At the DFT-PBE level, CoCuGe<sub>2</sub> [Pmn2<sub>1</sub>] shows a length of lattice vector a of 3.530 angstrom, a b of 5.423 angstrom, a c lattice constant of 5.916 angstrom, a crystallographic density D<sub>x</sub> of 7.851 g/cm^3, an average nearest-neighbor distance ⟨d<sub>NN</sub>⟩ of 2.379 angstrom and a minimum nearest-neighbour distance of 2.360 angstrom.
At the DFT-r2SCAN level, RbAgF<sub>3</sub> [Pm-3m] shows a length of lattice vector a of 4.350 angstrom.
At the DFT-PBEsol level, a film with its surfaces parallel to the (110) planes of NiFe (with a thickness of about 10 Å) shows a length of lattice vector a of 3.489 angstrom, a b of 3.534 angstrom, an average nearest-neighbor distance ⟨d<sub>NN</sub>⟩ of 2.446 angstrom and a vertical height h between the lowest and highest atoms of 8.716 angstrom.
At the DFT-r2SCAN level, TiTaGe<sub>2</sub>Si<sub>2</sub> [C2] shows a length of lattice vector a of 4.892 angstrom, a b of 8.506 angstrom, a c lattice constant of 4.985 angstrom, a crystallographic density D<sub>x</sub> of 7.897 g/cm^3, an average nearest-neighbor distance ⟨d<sub>NN</sub>⟩ of 2.577 angstrom and a ∠(a, c) of the conventional cell of 119.3 degrees.
At the DFT-PBE level, Cu at the Pt position in PtPdGeSi [P2<sub>1</sub>/m] (x_Cu = 25%) shows a length of lattice vector a of 5.668 angstrom, a b of 3.617 angstrom, a c lattice constant of 6.199 angstrom, an average nearest-neighbor distance at the 10-coordinate dopant site of 2.717 angstrom and a change in average atomic volume of -0.791 %.
At the DFT-PBE level, Al<sub>3</sub>N<sub>2</sub>P [Imm2] shows a length of lattice vector a of 3.344 angstrom, a b of 10.14 angstrom and a c lattice constant of 4.716 angstrom.
At the DFT-r2SCAN level, Sn at the Sb position in CsHgSb [P6<sub>3</sub>/mmc] (x_Sn = 25%) shows a length of lattice vector a of 4.894 angstrom, a c lattice constant of 11.86 angstrom, an average nearest-neighbor distance at the 3-coordinate dopant site of 2.826 angstrom and a change in average atomic volume of 0.413 %.
When CaIr2 (Fd-3m) is measured, a = 7.545 Å (powder). At the DFT-PBEsol level, cubic Laves phase CaIr<sub>2</sub> shows a length of lattice vector a of 7.485 angstrom.
At the DFT-PBEsol level, HfZrSe4 [I-4m2] shows a length of lattice vector a of 5.278 angstrom, a c lattice constant of 10.95 angstrom, a crystallographic density D<sub>x</sub> of 6.379 g/cm^3, an average nearest-neighbor distance ⟨d<sub>NN</sub>⟩ of 2.637 angstrom and a minimum nearest-neighbour distance of 2.633 angstrom.
At the DFT-PBE level, AuCu<sub>2</sub>Sn<sub>3</sub> [Cm] shows a length of lattice vector a of 12.85 angstrom, a b of 4.289 angstrom, a c lattice constant of 9.101 angstrom and a ∠(a, c) of the conventional cell of 90.27 degrees.
At the DFT-PBEsol level, Sn at the Si position (site 4 of 4) in Ti<sub>3</sub>MoSi<sub>4</sub> [Pm] (x_Sn = 12.5%) shows a length of lattice vector a of 4.979 angstrom, a b of 3.748 angstrom, a c lattice constant of 6.408 angstrom, an average nearest-neighbor distance at the 9-coordinate dopant site of 2.725 angstrom and a change in average atomic volume of 4.608 %.
Measurements on HfAl3 (I4/mmm) find a = 3.893, c = 8.925 Å (D022). According to DFT-PBE, D022 HfAl<sub>3</sub> has a length of lattice vector a of 3.944 angstrom and a c lattice constant of 8.924 angstrom.
According to DFT-PBE, Ga at the Zn position in Li<sub>6</sub>ZnO<sub>4</sub> [P4<sub>2</sub>/nmc] (1 of 4 replaced) has a length of lattice vector a of 6.605 angstrom, a c lattice constant of 4.704 angstrom, an average nearest-neighbor distance at the 4-coordinate dopant site of 1.958 angstrom and a change in average atomic volume of 1.643 %.
According to DFT-PBE, Ti3Nb3Al2C4 [P-3m1] has a length of lattice vector a of 3.104 angstrom and a c lattice constant of 18.92 angstrom.
In the lab, Na2SO4 (Fddd) shows a = 5.868, b = 9.829, c = 12.302 Å (diffraction, on the paper's own axes). At the DFT-r2SCAN level, thenardite (Na<sub>2</sub>SO<sub>4</sub>) shows a length of lattice vector a of 5.832 angstrom, a b of 9.693 angstrom and a c lattice constant of 12.23 angstrom.
According to DFT-PBEsol, Li at the Mg position (site 3 of 3) in ordered Mg<sub>0.75</sub>Zn<sub>0.25</sub>O [Pmm2] (+0.75% biaxial strain in the (010) plane ({0001} of the parent hexagonal lattice), 8.33% Li doping) has a length of lattice vector a of 3.518 angstrom, a b of 4.173 angstrom, a c lattice constant of 6.070 angstrom, an average nearest-neighbor distance at the 5-coordinate dopant site of 2.108 angstrom and a change in average atomic volume of -0.826 %.
According to DFT-r2SCAN, Co substituting for Pt in pyrite-type PtSb2 [Pa-3] (1 in 8) has a length of lattice vector a of 6.469 angstrom, an average nearest-neighbor distance at the 6-coordinate dopant site of 2.578 angstrom and a change in average atomic volume of -1.514 %.
According to DFT-PBEsol, K<sub>2</sub>SbNbO<sub>6</sub> [Pmm2] has a length of lattice vector a of 3.979 angstrom, a b of 7.929 angstrom and a c lattice constant of 4.005 angstrom.
In experiments on As2Te3 (C2/m), a = 14.4 Å (300 K, on the paper's own axes). At the PBE+D3(BJ) level, As2Te3 [C2/m] shows a length of lattice vector a of 14.06 angstrom, a b of 4.035 angstrom and a c lattice constant of 9.719 angstrom.
According to DFT-PBEsol, WSiC2 [P3m1] has a length of lattice vector a of 3.094 angstrom and a c lattice constant of 16.64 angstrom.
According to DFT-PBEsol, Ba<sub>3</sub>ZrSn<sub>2</sub>O<sub>9</sub> [P-3m1] has a length of lattice vector a of 5.854 angstrom and a c lattice constant of 7.172 angstrom.
Measurements on FeTe (P4/nmm) find a = 3.827, c = 6.293 Å (295 K, powder X-ray diffraction) and a density of 6.8 g/cm³. According to PBE+D3(BJ), tetragonal FeTe has a length of lattice vector a of 3.603 angstrom, a c lattice constant of 6.280 angstrom, a crystallographic density D<sub>x</sub> of 7.474 g/cm^3, an average nearest-neighbor distance ⟨d<sub>NN</sub>⟩ of 2.558 angstrom and an average spacing between neighboring layers of 6.280 angstrom.
At the DFT-PBEsol level, Al at the Sn position in wurtzite SnC (1 of 18 replaced) shows a length of lattice vector a of 3.529 angstrom, a c lattice constant of 5.795 angstrom, an average nearest-neighbor distance at the 4-coordinate dopant site of 2.056 angstrom and a change in average atomic volume of -1.351 %.
According to DFT-PBE, Ga<sub>3</sub>B<sub>2</sub>As<sub>4</sub>Sb [R3m] has a length of lattice vector a of 3.871 angstrom, a c lattice constant of 48.12 angstrom, a crystallographic density D<sub>x</sub> of 5.204 g/cm^3, an average nearest-neighbor distance ⟨d<sub>NN</sub>⟩ of 2.290 angstrom and a minimum nearest-neighbour distance of 2.082 angstrom.
At the DFT-r2SCAN level, ScInN2 [P2/m] shows a length of lattice vector a of 5.588 angstrom, a b of 3.257 angstrom, a c lattice constant of 7.971 angstrom, a crystallographic density D<sub>x</sub> of 6.449 g/cm^3, an average nearest-neighbor distance ⟨d<sub>NN</sub>⟩ of 2.272 angstrom and a ∠(a, c) of the conventional cell of 90.64 degrees.
According to DFT-r2SCAN, Pb at the Ti position (next to 2 C and 4 N) in Ti<sub>2</sub>CN [Pmmn] (x_Pb = 6.25%) has a length of lattice vector a of 3.059 angstrom, a b of 4.321 angstrom, a c lattice constant of 6.139 angstrom, an average nearest-neighbor distance at the 6-coordinate dopant site of 2.260 angstrom and a change in average atomic volume of 3.595 %.
According to DFT-PBE, Na at the Mg position (site 2 of 2) in Mg<sub>4</sub>ZrN<sub>4</sub> [P-43m] (1 of 16 replaced) has a length of lattice vector a of 4.958 angstrom, an average nearest-neighbor distance at the 4-coordinate dopant site of 2.256 angstrom and a change in average atomic volume of 1.024 %.
According to DFT-PBEsol, Si2GeSn [P-4m2] has a length of lattice vector a of 4.080 angstrom and a c lattice constant of 5.788 angstrom.
According to DFT-PBE, Ti substituting for Zr in Zr2HCl [P-4m2] (1 in 16) has a length of lattice vector a of 3.205 angstrom, a c lattice constant of 6.606 angstrom, an average nearest-neighbor distance at the 2-coordinate dopant site of 1.879 angstrom and a change in average atomic volume of -0.959 %.
At the PBE+D3(BJ) level, Cd at the Zn position in Ta<sub>2</sub>ZnS<sub>4</sub> [P-3m1] (1 of 4 replaced) shows a length of lattice vector a of 3.360 angstrom, a c lattice constant of 12.27 angstrom, an average nearest-neighbor distance at the 6-coordinate dopant site of 2.607 angstrom and a change in average atomic volume of 1.677 %.
At the DFT-PBEsol level, a film with its surfaces parallel to the (110) planes of Cs<sub>2</sub>WCl<sub>6</sub> (with a thickness of about 7 Å) shows a length of lattice vector a of 7.158 angstrom, a b of 10.12 angstrom, an average nearest-neighbor distance ⟨d<sub>NN</sub>⟩ of 2.608 angstrom and a vertical height h between the lowest and highest atoms of 6.721 angstrom.
In the lab, Ca3SnO (Pm-3m) shows a = 4.827 Å (single crystal, 295 K, single-crystal X-ray diffraction). According to DFT-PBE, antiperovskite Ca<sub>3</sub>SnO has a length of lattice vector a of 4.842 angstrom, a crystallographic density D<sub>x</sub> of 3.729 g/cm^3, an average nearest-neighbor distance ⟨d<sub>NN</sub>⟩ of 2.621 angstrom and an avg. distance from Sn to its 12 NNs of 3.424 angstrom.